DFT results

Task: estimate the r²SCAN result for LaNiO₃ [P6₃/mmc, #194].
Answer: net magnetic moment 0.0 μB per atom

Task: estimate the r²SCAN result for Sc₇HfV₇O₂₈(CO₄) [Fmm2, #42].
Answer: shear modulus 61 GPa and Young's modulus 164 GPa

Q: What does r²SCAN give for BeGe₂B₂O₈ [I4₁/acd, #142]?
A: The density is 5.01 g/cm³ and the cohesive energy is 5.76 eV/atom.

Task: estimate the r²SCAN result for Mg2Zr5O12 [P1].
Answer: density 5.26 g/cm³, energy above competing phases 32 meV/atom and cohesive energy 7.02 eV/atom

Task: estimate the r²SCAN result for Tm₃Rh₂Ge₂ [Pbcm, #57].
Answer: shear modulus 38 GPa and Young's modulus 103 GPa

Q: What does r²SCAN give for Ti₅TcO₁₂ [P-42₁m, #113]?
A: The density is 4.64 g/cm³, the energy above competing phases is 12 meV/atom and the cohesive energy is 6.58 eV/atom.

Q: What does r2SCAN+rVV10 give for Re3As7 [Im-3m]?
A: The volume is 17 Å³ per atom.
Experimentally, it has a volume of 16.55 Å³/atom (diffraction).

Task: estimate the r²SCAN result for a (110) slab of Sc₈InS₄ [I4/m, #87].
Answer: work function 3.5 eV

Q: What does r²SCAN give for a (112) slab of Ba₃O₂(O₂) [I4/mmm, #139]?
A: The surface energy is 0.5 J/m².

Q: What does r²SCAN give for Mg₁₅PdGa₃₂O₆₄ [C2/m, #12]?
A: The volume is 10 Å³ per atom.

Task: estimate the r2SCAN+rVV10 result for CuGe3SbTe [P3m1].
Answer: shear modulus 29 GPa and Young's modulus 75 GPa

Q: What does r²SCAN give for EuTa7O19 [P-6c2]?
A: The bulk modulus is 198 GPa.

Task: estimate the r2SCAN+rVV10 result for Ba₂RhH₂ [I4/mmm, #139].
Answer: volume 25 Å³ per atom

Task: estimate the r²SCAN result for Zr₂In [P6₃/mmc, #194].
Answer: density 7.35 g/cm³, energy above competing phases 9 meV/atom, cohesive energy 4.93 eV/atom and states at Fermi level 1.06 per eV per atom

Task: estimate the r²SCAN result for a (011) slab of NaSrSbO₄ [P2₁/c, #14].
Answer: surface energy 0.8 J/m²

Task: estimate the r²SCAN result for a (0001) slab of Mg₂Ti₂C [P-3m1, #164].
Answer: work function 4.2 eV